{"formula": "TiRu2GeO8", "sg": "Immm, #71", "xc": "DFT (r2SCAN)", "magnetic moment per atom [μB/atom]": 0.33}
{"formula": "Pd2Ni5(100) surface", "sg": "C2/m, #12", "case": "4.0 Å thick", "xc": "DFT-PBEsol", "magnetic moment per atom [μB/atom]": 0.63}
{"formula": "Ni", "sg": "Fm-3m", "case": "(111) surface, 4.0 Å film", "xc": "DFT-PBE", "magnetic moment per atom [μB/atom]": 0.70}
{"formula": "FeCo2Pd3", "sg": "Cm, #8", "xc": "WC", "magnetic moment per atom [μB/atom]": 1.27}
{"formula": "Ba2TiVO6", "sg": "P4/mmm, #123", "xc": "DFT-PBE", "remark": "doubtful: the smearing may have much effect on the result", "magnetic moment per atom [μB/atom]": 0.10}
{"formula": "Mn2Fe2Co", "sg": "C2/m, #12", "xc": "RPBE", "magnetic moment per atom [μB/atom]": 1.71}
{"formula": "Fe2CoNiB2", "sg": "Fmm2", "case": "(110) surface, 7.0 Å film", "xc": "DFT (LDA)", "remark": "doubtful", "magnetic moment per atom [μB/atom]": 0.75}
{"formula": "L10 NiFe(110) surface", "case": "10.5 Å thick", "xc": "DFT-PBEsol", "magnetic moment per atom [μB/atom]": 1.68}
{"formula": "B2 CoFe", "sg": "Pm-3m", "case": "(110) surface, 12.1 Å film", "xc": "DFT (LDA)", "magnetic moment per atom [μB/atom]": 2.21}
{"formula": "Co2NiCu(100) surface", "sg": "I4/mmm, #139", "case": "6.9 Å thick", "xc": "DFT-PBE", "magnetic moment per atom [μB/atom]": 1.01}
{"formula": "Co", "case": "(001) film, ~12 Å thick, outermost Co replaced by Cu", "xc": "RPBE", "magnetic moment per atom [μB/atom]": 1.16}
{"formula": "BaMn2P2", "sg": "I4/mmm", "case": "(101) surface, 10.8 Å film", "xc": "DFT-PBEsol", "magnetic moment per atom [μB/atom]": 0.75}
{"formula": "Na2CuF4", "sg": "P21/c, #14", "xc": "vdW-DF-C09", "magnetic moment per atom [μB/atom]": 0.14}
{"formula": "Fe2Mn", "sg": "P-3m1, #164", "xc": "PW91", "remark": "not the ground state; doubtful", "magnetic moment per atom [μB/atom]": 0.00}
{"formula": "Co3Ag3Cu3In2Pd", "sg": "P3m1, #156", "xc": "DFT-PBEsol", "magnetic moment per atom [μB/atom]": 0.38}
{"formula": "Fe2Co3ZnO8", "sg": "Imm2, #44", "xc": "RPBE", "magnetic moment per atom [μB/atom]": 0.36}
{"formula": "cubic BaRuO3", "experiment": "saturation moment per atom = 0.16 μB (3C cubic perovskite)", "xc": "RPBE", "magnetic moment per atom [μB/atom]": 0.36}
{"formula": "rock-salt MnO(001) surface", "sg": "Fm-3m, #225", "case": "6.5 Å thick", "xc": "DFT-PBEsol", "remark": "not the ground state", "magnetic moment per atom [μB/atom]": 2.35}
{"formula": "FePdNi", "sg": "Imm2, #44", "xc": "DFT-PBEsol", "magnetic moment per atom [μB/atom]": 1.23}
{"formula": "IrCo(001) surface", "sg": "C2/m, #12", "case": "12.9 Å thick", "xc": "DFT-PBEsol", "remark": "doubtful", "magnetic moment per atom [μB/atom]": 0.65}
{"formula": "VAlBi", "sg": "P3112, #151", "xc": "AM05", "magnetic moment per atom [μB/atom]": 0.18}
{"formula": "Cd3CoSe2S2", "sg": "Amm2, #38", "xc": "DFT-PBE", "magnetic moment per atom [μB/atom]": 0.38}
{"formula": "MnSnO3", "sg": "R3c, #161", "xc": "DFT-PBE", "remark": "not the ground state", "magnetic moment per atom [μB/atom]": 0.99}
{"formula": "TaFe", "sg": "Pm-3m, #221", "xc": "DFT-PBEsol", "magnetic moment per atom [μB/atom]": 0.44}
{"formula": "VPt3(111) surface", "sg": "Pm-3m, #221", "case": "11.3 Å thick", "xc": "DFT (r2SCAN)", "magnetic moment per atom [μB/atom]": 0.28}
{"formula": "NiWO4(001) surface", "sg": "P2/c, #13", "case": "9.9 Å thick", "xc": "DFT-PBE", "magnetic moment per atom [μB/atom]": 0.33}
{"formula": "PtCoAl(100) surface", "sg": "I4mm, #107", "case": "6.9 Å thick", "xc": "DFT-PBEsol", "magnetic moment per atom [μB/atom]": 0.50}
{"formula": "CsCl-type FeRh(110) surface", "case": "6.4 Å thick", "xc": "DFT-PBEsol", "magnetic moment per atom [μB/atom]": 2.11}
{"formula": "Cr3Fe2(100) surface", "sg": "C2/m, #12", "case": "11.4 Å thick", "xc": "DFT (LDA)", "remark": "doubtful", "magnetic moment per atom [μB/atom]": 0.44}
{"formula": "rutile VO2(100) surface", "sg": "P42/mnm, #136", "case": "11.3 Å thick", "xc": "DFT (LDA)", "magnetic moment per atom [μB/atom]": 0.26}
{"formula": "CrI2", "sg": "Cmc21, #36", "xc": "PBE+D3(BJ)", "magnetic moment per atom [μB/atom]": 1.33}
{"formula": "CoNi4Cu", "sg": "Cm, #8", "xc": "DFT-PBE", "magnetic moment per atom [μB/atom]": 0.68}